Simulation summary

Crystal & Space group & Functional & Compression modulus [GPa] & experimental value \\
\hline
trigonal Al1 Pd4 Zn1 Zr2 & P$\bar{3}$m1 & PET-OMat-S (machine-learned potential) & 139 & - \\
Fe2Ni & Pnma & PET-OMat-S (machine-learned potential) & 146 & Fe2Ni (alloy, Fm-3m): bulk modulus 101.6 GPa (298 K, adiabatic) \\
IrRh2Pt12 & I4/m & PET-OMat-S (machine-learned potential) & 239 & - \\
orthorhombic Ag2 Ge1 Te3 & Cmc2$_{1}$ & SevenNet-0 (machine-learned potential) & 36 & - \\
AlTe & Fm-3m & DFT-r2SCAN & 57 & - \\
tetragonal N2 Y1 Zr1 & P4/mmm & DFT-PBEsol & 219 & - \\
tetragonal Ba1 Fe1 Mn1 P2 & I$\bar{4}$m2 & DFT-PBEsol & 92 & - \\
triclinic Br2 I1 In1 K1 & P1 & PET-OMAD-S+D3(BJ) (machine-learned potential) & 18 & - \\
monoclinic I1 O2 Pb1 Sb1 & P2$_{1}$/m & DFT-PBEsol & 34 & - \\
orthorhombic B1 Cu1 Se2 & Pna2$_{1}$ & DFT-PBEsol & 100 & - \\
tetragonal Ag1 Br1 Cl5 Cs2 Pb1 & I4 & DFT-PBEsol & 31 & - \\
LuAlC & P21/m & DFT-r2SCAN & 114 & - \\
orthorhombic ordered Hg$_{0.5}$Zn$_{0.5}$Se$_{0.5}$Te$_{0.5}$ & Pmn2$_{1}$ & MACE-MPA-0 (machine-learned potential) & 41 & - \\
Ag8In2Sn & C2/m & PET-MAD-S 1.6 (machine-learned potential) & 72 & - \\
tetragonal Fe1 Mo1 Ni1 Pt1 & I$\bar{4}$m2 & DFT-PBEsol & 256 & - \\
triclinic ordered Y$_{2}$Si$_{0.75}$Ge$_{1.25}$O$_{7}$ & P1 & DFT-PBEsol & 146 & - \\
rhombohedral Fe4 Mn2 Ni1 & R$\bar{3}$m & DFT-r2SCAN & 300 & - \\
trigonal As1 Cl1 Se1 & P3m1 & MACE-MPA-0+D3(BJ) (machine-learned potential) & 18 & - \\
orthorhombic Ga1 Rh3 & Pmmn & PET-OMat-S (machine-learned potential) & 208 & - \\
triclinic Re1 S1 Te1 & P$\bar{1}$ & rVV10 & 51 & - \\
tetragonal Nb1 W8 & I4/mmm & PET-OMat-S (machine-learned potential) & 279 & - \\
rhombohedral Ag1 Al4 Co2 Ir1 & R$\bar{3}$m & SevenNet-l3i5 (machine-learned potential) & 159 & - \\
orthorhombic Al1 Ni3 Ru2 Si4 & Cmmm & DFT-PBEsol & 224 & - \\
rock-salt GaAs & Fm-3m & MACE-MPA-0 (machine-learned potential) & 74 & GaAs (F-43m): bulk modulus 75.5 GPa \\